DFT results

Task: estimate the LDA result for SiGeS2Se2 (P-3m1, #164).
Answer: mean atomic volume 19.6 Å3/atom

Task: estimate the r2SCAN result for K4IBrCl2F4 (Amm2, #38).
Answer: mean atomic volume 24.0 Å3/atom

Experimentally, Bi2Se3 (R-3m) has a volume of 28.38 Å³/atom (diffraction).
Q: What does MACE-MPA-0+D3(BJ) (machine-learned potential) give for dibismuth triselenide (R-3c, #167)?
A: The mean atomic volume is 30.6 Å3/atom.

Task: estimate the MACE-MPA-0 (machine-learned potential) result for Ca2AuAs (R3m, #160).
Answer: mean atomic volume 28.7 Å3/atom